First-principles data

Formula, Space group, System, Method, Remark, Calculated VBM–CBM gap [eV], experiment
BiSeBr, Pnma, "+1.6% uniaxial strain along [100], other dimensions held", HSE06@PBE, -, 2.13, unstrained BiSeBr (Pnma): optical gap 1.54 eV (light polarised E perpendicular to c)
TaWO₄, "I4̄m2, #119", -, DFT (LDA), -, 0.00, -
ordered Sn₀.₃₇₅Si₀.₆₂₅, "P4̄3m, #215", -, GW (G0W0 from PBEsol), -, 0.82, -
BaTiO2Te, I4mm, on the lattice of PbTiO2Te, DFT (PBE), -, 0.00, -
Sc₃YAl₂N₆, "Pmm2, #25", -, DFT (LDA), -, 0.40, -
Tl₂Al, "I4/mmm, #139", -, DFT (LDA), -, 0.00, -
IrCo, "R3̄m, #166", +2.4% uniaxial strain along [11-20], DFT (LDA), -, 0.00, -
Nb₃Co₈Al, "R3m, #160", -, DFT (PBEsol), -, 0.00, -
AuCu2I3, P3m1, -1.2% uniaxial strain along [11-20], DFT (PBEsol), -, 0.48, -
wurtzite ZnO, "P6₃mc, #186", -0.5% uniaxial strain along [11-20], PBE0@PBE, -, 3.27, "unstrained ZnO (wurtzite, P63mc): band gap 3.2 eV"
Sr₂SnTiO₆, "P4/mmm, #123", -, WC, -, 1.89, -
TiPt₂Se₄Te₂, "C2/m, #12", -, DFT (PBEsol), -, 0.00, -
filled skutterudite LaFe₄P₁₂, -, "+1% biaxial strain in the (001) plane, other dimensions held", vdW-DF2, -, 0.00, "unstrained LaFe4P12 (LaFe4P12 type, Im-3): band gap 0 eV (a metal, no gap)"
In₂AlAsSb₂, "Pm, #6", -0.5% biaxial strain in the (010) plane, DFT (PBE), -, 0.00, -
CdSnO3, C2/m, "+2.4% biaxial strain in the (100) plane, other dimensions held", HSE06@PBE, -, 2.16, unstrained CdSnO3 (Pnma): band gap 3.0 eV (powder)
Cd₄S₂SeTe, "Pmm2, #25", -, DFT (LDA), -, 0.00, -
ordered GeS₁.₅Se₀.₅, "Imm2, #44", -, optB88-vdW, -, 0.00, -
PbSn₂C₃, "P3m1, #156", -2% uniaxial strain along [0001], GW (G0W0 from PBE), -, 0.35, -
AuSbPBr, "P3m1, #156", at 2 GPa, DFT (PBE), -, 0.00, -
LiScS₂, "P3m1, #156", on the lattice of LiAlS2, GW (G0W0 from PBE), -, 3.37, -
InAlTe₃, "Cm, #8", -, PBE+D3(BJ), -, 0.00, -
SnO, -, two-dimensional crystal, DFT (PBEsol), -, 2.44, -
cubic AlSb, -, -2% uniaxial strain along [111], GW (G0W0 from PBE), -, 1.48, unstrained AlSb (F-43m): band gap 1.6 eV
SnSiGeO6, P1, "-4.5% biaxial strain in the (001) plane, other dimensions held", DFT (r2SCAN), -, 3.74, -
NaTlO, "P6₃mc, #186", -, PBEsol+D3(BJ), -, 0.84, -
ZrGeSiS₆, "P2, #3", -, HSE06@PBE, -, 2.49, -
PbAl₂HfO₆, "P4/mmm, #123", at 6 GPa, HSE06@PBE, -, 3.48, -
TiSiC2, R3m, "+2% biaxial strain in the (0001) plane, other dimensions held", DFT (r2SCAN), -, 1.58, -
ordered WSe₁.₅Te₀.₅, "P3m1, #156", P3m1 order with 6% unlike pairs, hybrid DFT (HSE06), -, 1.19, -
Ba₃B₂N₄, "P2₁2₁2₁, #19", +2.4% biaxial strain in the (001) plane, PBE0@PBE, -, 4.37, -
spinel CdIn₂S₄, -, -, hybrid DFT (HSE06), -, 2.36, "band gap 2.3 eV (thiospinel, powder, UV-vis/NIR diffuse reflectance)"
ordered InP₀.₆As₀.₄, "R3m, #160", +1.2% biaxial strain in the (0001) plane, DFT (PBEsol), doubtful: the gap is so narrow that the bands may be crossed or inverted, 0.05, "InP0.6As0.4 (alloy, F-43m): band gap 0.93 eV (film, 4 K, photoluminescence)"